wurtzite AlP (P63mc), (11-20) surface, 9.7 Å film by DFT-PBEsol → average nearest-neighbor distance ⟨d$_{NN}$⟩ 2.336 Å, separation of the film's two opposite outermost atomic planes 8.059 Å, smallest interatomic separation 2.299 Å
ScBi$_2$AlO$_6$ (#146) by DFT-PBE → computed VBM–CBM gap 2.97 eV
wurtzite indium mononitride (#186), (10$\bar{1}$0) face, 12.3 Å film by PBE+D3(BJ) → electron affinity (EA) 4.89 eV; vs measured: InN (P63mc): electron affinity 5.8 eV
HfZrN$_2$ (#51) by DFT-r2SCAN → formation energy -1.95 eV atom⁻¹
PbCdTe$_2$ (#160), 2D form, 3 layers by PBE0@PBE → computed E$_g$^dir 1.921 eV
Ag$_4$Br$_3$Cl (#221), Pb substituting for Ag (next to 4 Br and 2 Cl), 1 in 16 by SevenNet-l3i5 (machine-learned potential) → substitution energy E$_{sub}$ -0.80 eV
CaGa2Sb2 (R-3m) by PET-MAD-S 1.6 (machine-learned potential) → second-order elastic constant C$_{44}$ 27.89 GPa, Poisson's ratio (Hill) 0.268, aggregate compressional wave velocity V$_P$ 3.994 km s⁻¹, polycrystalline transverse sound velocity 2.249 km s⁻¹, elastic Debye temperature θ$_D$ 245.3 K
PdSn$_4$ (#68) by DFT-PBEsol → formation energy -0.30 eV atom⁻¹; vs measured: formation enthalpy -135 kJ/mol